DFT results

formula; space group; case; experiment; theory; remark; result
ordered Hf0.5Zr0.5O2; Pmmn, no. 59; +0.5% [100] uniaxial strain; -; GGA-PBE; -; "first-shell Hf bond distance (max.) 2.071 Å; mean strain normal to the load axis -0.171 %"
KLuS2; R-3m, no. 166; +3% biaxial strain in (10-10), no Poisson relaxation; -; r²SCAN; -; "mean nearest-neighbour (NN) spacing 2.844 Å; smallest first-neighbour distance of potassium 3.236 Å; first-shell K bond distance (max.) 3.280 Å"
TiSSe; -; atomically thin sheet; -; r²SCAN; -; density of states within about 0.2 eV of the Fermi energy 0.128 states/eV per atom
Cd3SSeTe; Cm, no. 8; -; -; GGA-PBE; -; electron effective mass 0.06 m₀
NaLaZr2O6; P4/mmm, no. 123; -; -; r²SCAN; -; formation energy -3.4 eV atom⁻¹
SrLaVO4; Aem2, no. 39; -; -; r²SCAN; -; total magnetic moment per atom 0.3 μ_B/atom
ordered Ga0.25In0.75N; P3m1, no. 156; shear strain of +3.6% between the [11-20] and [0001] directions; -; GGA-PBEsol; -; "strain energy E_s 2.993 meV per atom; stress in shear 1.848 GPa"
MoCoSi4; R-3m, no. 166; pressure: 1.5 GPa; -; GGA-PBEsol; -; atomic volume 14 Å³/atom
Ca4BiAs; I4mm; at 1 GPa; -; PET-OMAD-S (machine-learned potential); without LO-TO splitting; highest-frequency Γ mode without LO–TO splitting 233 1/cm
Ta4Ti3C7; Cm, no. 8; -; -; GGA-PBE; -; density of states within about 0.4 eV of the Fermi energy 0.293 states/eV per atom
ordered Sn0.5Ge0.25Si0.25; Pmm2, no. 25; +0.5% [001] uniaxial strain; -; LDA; doubtful; density of states within about 0.2 eV of the Fermi energy 0.087 states/eV per atom
AlB3N3P; Pmm2, no. 25; -; -; HSE06@PBE; -; theoretical VBM–CBM gap 2.3 eV
alpha-SnSe; Pnma, no. 62; +0.75% [010] uniaxial strain; "SnSe (orthorhombic Pnma): a = 11.48 Å (Pnma setting, powder X-ray diffraction, on the paper's own axes); unstrained SnSe (Pnma): density = 6.179 g/cm³"; rev-vdW-DF2; -; "cell parameter a 11.73 Å; lattice parameter b 4.237 Å; cell parameter along the c axis 4.415 Å; mass density 5.983 g/cc; mean nearest-neighbour (NN) spacing 2.772 Å; smallest first-neighbour distance of selenium 2.772 Å"
MgAuAl; F-43m, no. 216; at the lattice parameters of LuAuAl; -; r²SCAN; -; "density of states within about 0.2 eV of the Fermi energy 0.422 states/eV per atom; average v_F 10.00 10⁵ m/s"
NiZr; Pm-3m; -; NiZr (Cmcm): volume = 16.65 Å³/atom (diffraction); GGA-PBE; -; atomic volume 17 Å³/atom
ScCu3Se3; R-3, no. 148; (0001) plane strained biaxially by +1.5%; -; r²SCAN; -; "orientationally averaged effective hole mass (harmonic average) 0.339 m₀; strain energy E_s 3.230 meV per atom; average in-plane normal stress (+ tensile, − compressive) 1.942 GPa"